{"formula": "O₄TaY", "sg": "Cmmm", "xc": "MACE-MPA-0 (machine-learned potential)", "B0 [GPa]": 171}
{"formula": "GaAlPSb", "sg": "Pmm2", "xc": "PBEsol", "B0 [GPa]": 66}
{"formula": "GeHfO₄", "sg": "Cmmm", "xc": "SevenNet-0 (machine-learned potential)", "B0 [GPa]": 206, "experiment": "GeHfO4 (I41/a): bulk modulus 242 GPa (high-pressure angle-dispersive powder X-ray diffraction)"}
{"formula": "face-centered cubic Rh", "xc": "PBE", "B0 [GPa]": 259, "experiment": "bulk modulus 264.78 GPa (298 K)"}
{"formula": "GaInS₃", "sg": "R3c", "xc": "PBE", "B0 [GPa]": 69}
{"formula": "CTa", "sg": "Fm3̄m", "case": "using the VC cell parameters", "xc": "PBE", "B0 [GPa]": 759, "experiment": "unstrained CTa (rock salt, Fm-3m): bulk modulus 283 GPa (single crystal, from measured single-crystal elastic constants)"}
{"formula": "Ca2TiVO6", "sg": "P4/mmm", "xc": "SevenNet-l3i5 (machine-learned potential)", "B0 [GPa]": 172}
{"formula": "Cu₃KO₂", "sg": "R3̄m", "xc": "SevenNet-l3i5 (machine-learned potential)", "B0 [GPa]": 49}
{"formula": "Si₂Sn", "sg": "Imma", "case": "using the GeSi₂ cell parameters", "xc": "PET-MAD-S 1.6 (machine-learned potential)", "B0 [GPa]": 130}
{"formula": "Fe2Pt3MnNi2", "sg": "Pmm2", "xc": "SevenNet-0 (machine-learned potential)", "remark": "not the ground state", "B0 [GPa]": 121}
{"formula": "hexagonal CdTe", "xc": "PET-OMAD-S (machine-learned potential)", "B0 [GPa]": 40, "experiment": "CdTe (zincblende, F-43m): bulk modulus 42.4 GPa"}
{"formula": "BaSe", "sg": "Fm3̄m", "case": "using the BaTe cell parameters", "xc": "LDA", "B0 [GPa]": 21, "experiment": "unstrained BaSe (rock-salt, Fm-3m): bulk modulus 36 GPa"}